According to PBE, SrPbTi2O6 (#107) has a length of lattice vector a of 5.489 Å, a lattice parameter c of 8.719 Å, a mass density of 6.151 g/cm3, an average nearest-neighbour interatomic distance of 2.011 Å, a min. O–1NN distance of 1.775 Å and a maximum distance from O to its first-shell neighbors of 1.977 Å.
At the PBE level, HfFeAs (#62) shows a length of lattice vector a of 6.401 Å, a b lattice parameter of 3.893 Å and a lattice parameter c of 7.204 Å.
According to PBE, Li2TaNbO6 (Amm2) has a length of lattice vector a of 5.674 Å, a b lattice parameter of 6.635 Å, a lattice parameter c of 7.633 Å, a mass density of 4.435 g/cm3, an average nearest-neighbour interatomic distance of 1.912 Å and a min. Li–1NN distance of 1.989 Å.
At the PBE level, Sc5N4P (C2/m) shows a length of lattice vector a of 10.94 Å, a b lattice parameter of 3.242 Å, a lattice parameter c of 8.382 Å, a mass density of 3.976 g/cm3, an average nearest-neighbour interatomic distance of 2.237 Å and a lattice angle β of the conventional cell of 118.9 degrees.
According to PBEsol, B2 NdCd has a length of lattice vector a of 3.805 Å, a mass density of 7.735 g/cm3, an average nearest-neighbour interatomic distance of 3.295 Å, a min. Cd–1NN distance of 3.295 Å and a maximum distance from Cd to its first-shell neighbors of 3.295 Å. As measured, it has a = 3.82 Å (powder X-ray diffraction).
According to PBEsol, MnP-type FeAs (Pnma) (+1.5% biaxial strain in the (100) plane) has a length of lattice vector a of 5.320 Å, a b lattice parameter of 3.268 Å, a lattice parameter c of 6.050 Å, a mass density of 8.258 g/cm3, an average nearest-neighbour interatomic distance of 2.310 Å and a min. As–1NN distance of 2.310 Å. Experimentally, FeAs (oP8, Pnma) has a = 6.03 Å (on the paper's own axes). Experimentally, unstrained FeAs (Pnma) has a density of 7.85 g/cm³ (300 K).
At the PBE level, Ta8C5 (R-3m) shows a length of lattice vector a of 6.251 Å, a lattice parameter c of 15.25 Å, a mass density of 14.55 g/cm3, an average nearest-neighbour interatomic distance of 2.190 Å, a min. C–1NN distance of 2.185 Å and a maximum distance from C to its first-shell neighbors of 2.209 Å.
According to PBEsol, K2Na2OI2 (#139) (+3.6% biaxial strain in the (001) plane) has a length of lattice vector a of 5.400 Å, a lattice parameter c of 15.23 Å, a mass density of 2.947 g/cm3, an average nearest-neighbour interatomic distance of 2.590 Å, a min. Na–1NN distance of 2.199 Å and a maximum distance from Na to its first-shell neighbors of 2.199 Å.
According to PBEsol, Ag2AuSn (#156) (+1% biaxial strain in the (0001) plane) has a length of lattice vector a of 3.060 Å, a lattice parameter c of 9.347 Å, a mass density of 11.64 g/cm3, an average nearest-neighbour interatomic distance of 2.871 Å, a min. Ag–1NN distance of 2.825 Å and a maximum distance from Ag to its first-shell neighbors of 3.063 Å.
According to PBEsol, TiMoN2 (#25) (+2% biaxial strain in the (100) plane) has a length of lattice vector a of 2.734 Å, a b lattice parameter of 2.902 Å, a lattice parameter c of 5.008 Å, a mass density of 7.181 g/cm3, an average nearest-neighbour interatomic distance of 2.149 Å and a min. N–1NN distance of 2.146 Å.
At the PBEsol level, ordered ScGe0.5Si0.5 (#38) (+1% biaxial strain in the (001) plane) shows a length of lattice vector a of 3.724 Å, a b lattice parameter of 4.004 Å, a lattice parameter c of 9.883 Å, a mass density of 4.296 g/cm3, an average nearest-neighbour interatomic distance of 2.628 Å and a min. Sc–1NN distance of 2.727 Å.
According to PBEsol, Ag2SeP (#166) (at 2.5 GPa) has a length of lattice vector a of 3.764 Å, a lattice parameter c of 17.49 Å, a mass density of 7.559 g/cm3, an average nearest-neighbour interatomic distance of 2.584 Å, a min. P–1NN distance of 2.549 Å and a maximum distance from P to its first-shell neighbors of 2.549 Å.